Computed values

Calculations on Li3BN2 (space group P42/mnm, tetragonal) with DD-r2SCANH yield a computed Eg of 5.88 eV.
Calculations on Ba2Y2O5 (space group C2/m) with r2SCAN yield a mean atomic volume of 17.4 Å3/atom.
With BEEF-vdW, on RPBE's structures, we obtain for the (112) surface of ThW2SiC (space group Cmcm) an E_ads(H) from BEEF-vdW of -0.98 eV.
Calculations on SnMg3Cs2P4 (space group Cm, monoclinic) with r2SCAN+rVV10 yield a bulk modulus K of 39 GPa.
Calculations on Sc3MoN4 (space group I-43m) (ion: Cu, by: interstitial, directions: 1) with r2SCAN (on a learned potential's structures, which DFT didn't relax again where its forces were small, with any size correction from that potential's own relaxations) yield an Em (Cu_i, lowest-barrier path) of 1.282 eV.
With r2SCAN+U, we obtain for Co2AlO4 (space group Imma) a crystallographic density Dx of 5.23 g/cc and a decomposition energy (negative if stable) of -1 meV/atom.
Measurements on Sr2FeO4 (I4/mmm) find an ordered moment of 3.5 μB (for Fe, the largest in a cycloid that falls to 1.9 μB, at 1.8 K, by neutron diffraction, on a powder). Calculations on Sr2FeO4 (space group I4/mmm) with r2SCAN (remark: the magnetic order is undecided) yield a maximum on-site magnetic moment of 3.14 Bohr magnetons, a volume magnetization μ0M of 0.49 T, a Fermi-level spin polarization magnitude of 35 % and a ferromagnetic stabilization energy relative to the lowest competing magnetic order of 1 meV per magnetic atom.
Calculations on GaVMoO7 (space group P-1) with r2SCAN+U yield a bulk modulus K of 87 GPa.
With r2SCAN+rVV10, we obtain for the In2Na2SiS6(201) surface (space group Cc, monoclinic) (remark: perhaps lowered by a distortion) a γ_surf of 0.52 J/m².
Calculations on Cd4TeSe3 (space group I-42m) with r2SCAN+rVV10 yield a crystallographic density Dx of 5.66 g/cc, a decomposition energy (negative if stable) of 8 meV/atom and a cohesive energy per atom of 2.66 eV/atom.
Calculations on Ni2Ba3O7 (space group I4/mmm, tetragonal) with r2SCAN yield a heat of formation of -1.91 eV/atom.
With vdW-DF-cx, we obtain for Pb3TeO6 (space group C2/m, monoclinic) (remark: with spin-orbit coupling) a decomposition energy (negative if stable) of 33 meV/atom.
In the lab, W2O5 (phase not stated) shows a formation enthalpy of -337.9 kcal/mol (298 K). With r2SCAN, we obtain for W2O5 (space group P2/m) a heat of formation of -2.23 eV/atom.
Calculations on Hf3Cu2Tl2Se8 (space group C2/m, monoclinic) with r2SCAN yield a crystallographic density Dx of 7.60 g/cc, a decomposition energy (negative if stable) of -1 meV/atom and a cohesive energy per atom of 4.56 eV/atom.
Calculations on a dilute P dopant in Ir16Si15P (space group Cm, monoclinic) with r2SCAN yield a dissolution energy of the dopant of -0.75 eV, a dopant solution enthalpy ΔH_sol at the solid solubility limit of 0.26 eV, a volume change per dopant atom of -0.1 Å^3 and a solute-vacancy binding energy of 0.23 eV.
With r2SCAN, we obtain for kutnahorite (CaMnC2O6) a heat of formation of -2.09 eV/atom.
Calculations on 1T-ZrTe2 (space group P-3m1, trigonal) with rVV10 yield a mean atomic volume of 31.6 Å3/atom.
With DD-r2SCANH with spin-orbit coupling, we obtain for BaSCNCl (space group P21/m, monoclinic) a DD-r²SCANH direct–fundamental gap difference Eg,dir − Eg of 0.12 eV.
With r2SCAN, we obtain for RhAl15Ge16O48 (space group P312, trigonal) a heat of formation of -2.38 eV/atom.
Calculations on the (-111) surface of Pd13B2 (space group P-1) with r2SCAN yield a γ_surf of 1.75 J/m².
Calculations on cubic AlLaO3 (ion: Cu, by: interstitial, directions: 1) with a learned potential (on structures that it relaxed and DFT didn't) yield a MLIP migration barrier of interstitial Cu along the lowest-energy path of 1.06 eV.
With r2SCAN, we obtain for Hf4ScN4 (space group I4/m, tetragonal) a bulk modulus K of 222 GPa.
Calculations on the (111) surface of MnFeCo6 (space group Amm2) with r2SCAN yield a γ_surf of 2.63 J/m².
Calculations on the CuS2(010) surface (space group Pnnm, orthorhombic) with RPBE yield a RPBE adsorption energy of H of 0.24 eV, a RPBE Ead(OH) of 1.21 eV and a RPBE-calculated ΔE_ads(H) − ΔE_ads(OH) of -0.97 eV.
With r2SCAN, we obtain for Ga4MgLa (space group P6/mmm, hexagonal) a crystallographic density Dx of 5.99 g/cc, a decomposition energy (negative if stable) of 17 meV/atom, a cohesive energy per atom of 3.33 eV/atom and an electronic DOS g(EF) of 0.29 per eV per atom.
Experimentally, CdS (F-43m) has a volume of 24.81 Å³/atom (diffraction). With r2SCAN+rVV10, we obtain for CdS (space group P63mc, hexagonal) a mean atomic volume of 25.0 Å3/atom.
Calculations on WNbS4 (space group Pm, monoclinic) with r2SCAN+rVV10 yield a shear modulus G of 38 GPa and a Young's modulus of elasticity of 93 GPa.
With r2SCAN, we obtain for the TaTi4N4(310) surface (space group I4/m, tetragonal) (remark: on (310), next to Ta) an energy barrier for H2 dissociation from the molecularly adsorbed state (r²SCAN) of 0.21 eV and a r²SCAN transition state energy for dissociative chemisorption of H2 of -0.22 eV.
Calculations on the AgPdTb2(111) surface (space group Fm-3m, cubic) with r2SCAN yield a γ_surf of 1.15 J/m².
Calculations on the (010) surface of Zr3C2N (space group Immm) with r2SCAN yield a γ_surf of 1.61 J/m².
Calculations on the HfTe(10-11) surface (space group R-3m, rhombohedral) with r2SCAN+rVV10 yield a WF of 4.79 eV.
With r2SCAN+rVV10, we obtain for the (110) surface of chalcopyrite Ga2AsP (space group I-42d) a γ_surf of 0.95 J/m².